Computed values

Within r2SCAN+rVV10, Sc₂CS [No. 156] is found to have a computed band gap Eg of 1.48 eV. The (0001) surface of Lu [P63/mmc] (8.0 Å film) was studied in DFT-PBEsol, where its computed band gap Eg equals 0.00 eV. When bulk Lu (P63/mmc) is measured, the band gap is 0 eV (a metal, no gap). a Mn₂Fe₂Co(110) slab [No. 12] (t_film = 11.1 Å) was studied in optB86b-vdW, where its computed band gap Eg equals 0.00 eV. Within DFT-PBE, an AlSc₂N₃(001) slab [No. 71] (t_film = 13.9 Å) is found to have a computed band gap Eg of 0.67 eV. alpha-SnO [No. 129] was studied in DFT (LDA), where its computed band gap Eg equals 0.19 eV. Experimentally, it has a band gap of 0.7 eV (indirect, approximate). InGa2Al3P6 [P31m] was studied in HSE03, where its computed band gap Eg equals 2.12 eV. Within DFT-PBE, Hf3Mo2WN6 [P3] is found to have a computed band gap Eg of 0.00 eV. Within DFT-PBEsol, a MgCd₂Te₃(010) slab [No. 44] (t_film = 13.7 Å) is found to have a computed band gap Eg of 1.59 eV. RbSn₄P₃O₁₂ [No. 219] was studied in DFT-PBEsol, where its computed band gap Eg equals 3.74 eV. Within WC, the (111) surface of NiAg3 [Pm-3m] (9.0 Å film) is found to have a computed band gap Eg of 0.00 eV. Within DFT (r2SCAN), CuAl₃ [No. 166] is found to have a computed band gap Eg of 0.00 eV. HfSi [C2/c] was studied in DFT-PBE, where its computed band gap Eg equals 0.00 eV. TiCoNiSi₆ [No. 107] was studied in DFT (r2SCAN), where its computed band gap Eg equals 0.00 eV. A 2D form of WS₂ [No. 194] (2L) was studied in PBE0@PBE, where its computed band gap Eg equals 2.55 eV. As measured, WS2 (P63/mmc) has a band gap of 2.56 eV (film, 1 layer, UPS and inverse photoemission). Within HSE06@PBE, a B1 YN(110) slab (t_film = 6.9 Å) is found to have a computed band gap Eg of 1.92 eV. In experiments on bulk YN (Fm-3m), the band gap is 1.5 eV. Within GLLB-SC, InAlSb₂ [No. 156] is found to have a computed band gap Eg of 0.77 eV. Within DFT-PBE, the (10-10) surface of NbRu3Al2 [P-3m1] (3.8 Å film) is found to have a computed band gap Eg of 0.00 eV. A 2D form of NbCoTe₂ [No. 14] (2L) was studied in DFT (r2SCAN), where its computed band gap Eg equals 0.00 eV. TlGaTe₂ [No. 140] was studied in LAK, where its computed band gap Eg equals 0.62 eV. Experiment gives it a band gap of 0.84 eV (thermal gap from electrical transport). a RbAlO₂(010) slab [No. 33] (t_film = 11.9 Å) was studied in HSE06@PBE, where its computed band gap Eg equals 4.38 eV. a rock-salt AlAs(001) slab (t_film = 7.9 Å) was studied in PBEsol+SOC, where its computed band gap Eg equals 0.00 eV. In experiments on bulk AlAs (F-43m), the band gap is 2.16 eV (approximate). B1 RbH was studied in HSE06@PBE, where its computed band gap Eg equals 3.88 eV. Experiment gives it a band gap of 4.91 eV (powder, optical transmission). Within GLLB-SC, ZnGeN2 [P21/c] is found to have a computed band gap Eg of 2.75 eV. In the lab, ZnGeN2 (Pna21) shows a band gap of 3.4 eV (direct). Within r2SCAN+D3(BJ), a MgHgSe₂(112̄0) slab [No. 160] (t_film = 6.4 Å) is found to have a computed band gap Eg of 1.76 eV. A 2D form of GeSe was studied in LDA+SOC, where its computed band gap Eg equals 1.02 eV. YCoO₃ [No. 167] was studied in DFT (LDA), where its computed band gap Eg equals 0.20 eV. A (100) film of TaGa3 (about 10 Å thick, with Al for the outermost Ga) was studied in DFT-PBEsol, where its computed band gap Eg equals 0.00 eV. Within HSE06@PBE, a 2D form of BN [No. 187] (3L) is found to have a computed band gap Eg of 5.77 eV. Experiment gives BN (P-6m2) an optical gap of 6.1 eV (film, 1 layer, 10 K, deep-UV reflectance and photoluminescence). Within DFT-PBE, a GeSi₂N₄(010) slab [No. 11] (t_film = 7.4 Å) is found to have a computed band gap Eg of 1.09 eV. A film with its surfaces parallel to the (112̄0) planes of GaAlP₂ (~8 Å thick ({110} of the parent cubic lattice)) was studied in HSE06@PBE, where its computed band gap Eg equals 2.01 eV. Within optB88-vdW, rock-salt KF is found to have a computed band gap Eg of 6.23 eV. In experiments on KF (Fm-3m), the band gap is 11.0 eV (NaCl structure, approximate value). a beta-PbF₂(111) slab (t_film = 10.2 Å) was studied in HSE06@PBE, where its computed band gap Eg equals 5.56 eV. In experiments on bulk PbF2 (CaF2 type, Fm-3m), the band gap is 5.0 eV (approximate).